a Pourbaix diagram (r2SCAN, with tabulated energies of ions and oxides) gives hexagonal PdTe₂ in No. 186 (pH: 0) a ΔG_pbx (pH 0, 0.8 V) of 0.66 eV/atom, a fraction of atoms, not counting oxygen and hydrogen, that pass into solution or the gas phase at pH 0 and a potential of 0.8 V of 100 % and a volume of oxygen-bearing solid decomposition products relative to the original volume at 0.8 V and pH 0 of 0.0.